Nb2Mo (P-3m1)
functional: DFT (PBEsol)
remark: without LO-TO splitting
ω_max(Γ): 211 cm^-1

ZnMgO₂ (Pm), ε_biax = -2.25% in the (001) plane, all other strains zero
functional: MACE-MPA-0+D3(BJ) (machine-learned potential)
E_strained − E_unstrained: 11.58 meV per atom
avg. in-plane stress (+ = tension): -7.189 GPa

Pb₄Sr₃Ba (Cm)
functional: DFT (PBE)
unit-cell edge length a: 10.37 Å
unit-cell parameter b: 9.478 Å
lattice constant c: 6.812 Å
density: 6.590 g cm⁻³
mean nearest-neighbour distance: 3.348 Å
cell angle beta (conventional cell): 112.3 deg

C54 titanium disilicide (Fddd)
functional: DFT (PBE)
maximum first-shell bond length around silicon: 2.799 Å

GaCu₂ScO₄ (C2/m)
functional: PBEsol+U
remark: doubtful
direction-averaged hole mass mh (harmonic mean): 3.106 m_e

Cd₃B₂Sn₃C₂ (P-6m2), under biaxial strain of +0.8% in the (0001) plane
functional: DFT-LDA
remark: doubtful
electronic DOS in a window of about ±0.2 eV centered on the Fermi energy: 0.242 states/eV per atom

Nb3V2CN4 (Amm2), +1.5% biaxial strain in the (010) plane
functional: PET-MAD-S 1.6 (machine-learned potential)
mean atomic volume: 10.4 Å3/atom

melonite (nickel ditelluride), under biaxial strain of -2% in the (0001) plane
functional: PBE+D3(BJ)
computed bandgap energy: 0.00 eV
experiment: unstrained NiTe2 (P-3m1): band gap 0 eV (a metal, no gap)

LiK₂Sb (Cmcm)
functional: WC
computed min. direct gap: 0.922 eV

SnHfSr₂O₆ (I4/m), under biaxial strain of +3% in the (001) plane
functional: DFT (PBEsol)
mean atomic volume: 13.9 Å3/atom

SiGe (R-3m), under biaxial strain of +0.5% in the (0001) plane
functional: Tersoff (force field)
remark: without LO-TO splitting
ω_max(Γ): 500 cm^-1
experiment: Si0.5Ge0.5 (diamond-type random alloy, Fd-3m): highest zone-centre phonon 490 cm⁻¹ (film, 300 K, Raman scattering)

NbBiCa₂O₆ (P4/mmm)
functional: MACE-MPA-0 (machine-learned potential)
remark: without LO-TO splitting
ω_max(Γ): 687 cm^-1